Simulation summary

CHGNet 0.3.0 (machine-learned potential) gives rhombohedral Sb (space group R-3m) (-1% biaxial strain in the (0001) plane) a V/N of 30 Å³ per atom. As measured, unstrained Sb (R-3m) has a volume of 30.14 Å³/atom (diffraction).
PBE predicts that Li2NdMnCu (space group P4/nmm) has a V/N of 19 Å³ per atom.
PBE predicts that rhombohedral MoNbCN (space group No. 160) has a V/N of 11 Å³ per atom.
PBEsol predicts that rhombohedral ordered Sc₀.₅Al₀.₅N (space group No. 166) has a V/N of 10 Å³ per atom.
PBE predicts that LiAlSn2O6 (space group P4/mmm) has a V/N of 13 Å³ per atom.
revPBE gives SrPd2As2 (space group I4/mmm) a V/N of 21 Å³ per atom.
PBE gives orthorhombic tungsten titanium oxide (WTiO₄) (space group No. 65) a V/N of 11 Å³ per atom.
PET-MAD-S 1.6 (machine-learned potential) gives CsSnI₂Br perovskite (space group No. 123) (uniaxial strain ε = +0.75% along [100]) a V/N of 45 Å³ per atom.